CdCN2 (I-42d) | PBEsol | elastic-constant Debye temperature TD 233.9 K
TiP (Fm-3m, cubic), on the lattice of ScP | rev-vdW-DF2 | theoretical band gap 0.00 eV
TiNiCo2 (P4/mmm, tetragonal), at 7.5 GPa | PBEsol | theoretical band gap 0.00 eV
C10H12P2O4 (P-1, triclinic), at 2 GPa | r2SCAN+D3(BJ) | volume change -12.18 %
Cd5Pb2S6Se (R3m, rhombohedral) | LDA | conduction-band effective mass 1.00 m_e
Ta5NbC3 (P31m) | PBEsol (remark: without LO-TO splitting) | top zone-centre optical mode 683 cm^-1
Cs2SiF6 (Fm-3m, cubic) | PBEsol | enthalpy of formation -3.21 eV per atom; vs measured: formation enthalpy -2801 kJ/mol (298 K)
ScMo2B6 (P6/mmm, hexagonal) | r2SCAN | volume per atom 9.0 Å^3/atom
C8H6N2O2Te4 (P-1, triclinic) | optB88-vdW | near-Fermi-level density of states (DOS, window half-width ≈ 0.4 eV) 0.097 states/eV per atom
CSe2 (Cmce, orthorhombic), at 0.5 GPa | r2SCAN+D3(BJ) | length of lattice vector a 6.439 Å | unit cell dimension b 5.716 Å | cell length c 8.880 Å | density 3.454 g cm⁻³ | average nearest-neighbor distance 1.692 Å | d_avg (Se site to first-shell neighbours) 1.692 Å
MgGeP2 (Amm2, orthorhombic) | PET-OMat-S (machine-learned potential) | volume per atom 23.1 Å^3/atom
Ti6ZnGa (Pm-3, cubic) | LDA (remark: doubtful: it includes the strain energy of another functional's geometry) | enthalpy of formation -0.26 eV per atom
RhCo2Pt2Al5 (P4/mmm) | HISS (remark: doubtful) | G_VRH 83.00 GPa | Hill-averaged Young's modulus 214.4 GPa | elastic constant C11 221.7 GPa | elastic constant C12 143.2 GPa | elastic constant C13 134.1 GPa | elastic constant C33 286.7 GPa
ordered Sn0.8Ge0.2S0.8Se1.2 (P3m1, trigonal) | HSE06+D3 | theoretical minimum direct energy gap 1.131 eV
ordered MoReS2.5Te1.5 (P3m1, trigonal) | rVV10 | near-Fermi-level density of states (DOS, window half-width ≈ 0.4 eV) 0.479 states/eV per atom
SiI3F (Pnma), at 4.5 GPa | r2SCAN+D3(BJ) | volume per atom 29.2 Å^3/atom
Co5Ni3 (Cmmm, orthorhombic), +2.25% uniaxial strain along [100] | PBEsol | near-Fermi-level density of states (DOS, window half-width ≈ 0.2 eV) 1.114 states/eV per atom | electron spin polarization in an energy window around EF -72.95 % | highest spin magnetic moment among all atomic sites 1.655 Bohr magnetons | strain energy per atom 3.038 meV per atom | longitudinal stress in uniaxial tension (+) or compression (−) 4.159 GPa
LaV2Si2C (P4/mmm, tetragonal), on the lattice of LaW2Si2C | r2SCAN | theoretical band gap 0.00 eV
TiW2NiSi4 (Pm, monoclinic) | r2SCAN | volume per atom 13.6 Å^3/atom
CaMnAl6 (P4/mmm, tetragonal) | r2SCAN (remark: doubtful) | bulk modulus 69 GPa
MgV2S4 (Fd-3m, cubic), spins parallel | PBEsol | total magnetic moment per atom 0.57 μB per atom
SrSn2Te3 (P-3m1, trigonal) | PET-OMat-S (machine-learned potential) | elastic constant C44 34.56 GPa | polycrystalline Poisson's ratio ν (Hill average) 0.249 | polycrystalline longitudinal elastic wave velocity vl 3.418 km/s | polycrystalline shear wave velocity 1.975 km/s | elastic-constant Debye temperature TD 199.8 K
MgGeIn2O5 (P3m1) | rev-vdW-DF2 | conduction-band effective mass 0.23 m_e
Pd8Cu (I4/mmm) | vdW-DF3-opt1 | volume per atom 14.5 Å^3/atom
LiGaSe2 (I-42d, tetragonal) | r2SCAN | enthalpy of formation -1.07 eV per atom
La4HF3Cl8 (Imm2, orthorhombic), at 1.5 GPa | HSE06+D3 | length of lattice vector a 4.102 Å | unit cell dimension b 24.80 Å | cell length c 7.128 Å | density 4.109 g cm⁻³ | average nearest-neighbor distance 2.642 Å | distance from hydrogen to the closest atom in its first coordination shell 2.317 Å
Hf2Ti2IrCu (P4/mmm), -3.6% biaxial strain in the (001) plane, other dimensions held | HSE06 | near-Fermi-level density of states (DOS, window half-width ≈ 0.2 eV) 0.342 states/eV per atom
AgCd2GaSe4 (Pm, monoclinic) | r2SCAN | theoretical band gap 0.00 eV; vs measured: AgCd2GaSe4 (phase not stated): band gap 1.74 eV (77 K, approximate value)
Nb5Pb (Cmmm, orthorhombic), +1% biaxial strain in the (010) plane | r2SCAN | volume per atom 19.1 Å^3/atom
Pb2YSbO6 (Fm-3m) | HSE06 | volume per atom 14.4 Å^3/atom; vs measured: Pb2YSbO6 (C2/c): volume 14.33 Å³/atom (300 K, diffraction)
TaIr7 (Fm-3m, cubic) | PET-OMat-S (machine-learned potential) | volume per atom 14.8 Å^3/atom
Fe2CoPd3 (P2/m, monoclinic) | HSE06 | near-Fermi-level density of states (DOS, window half-width ≈ 0.2 eV) 0.409 states/eV per atom | electron spin polarization in an energy window around EF -55.88 % | highest spin magnetic moment among all atomic sites 3.538 Bohr magnetons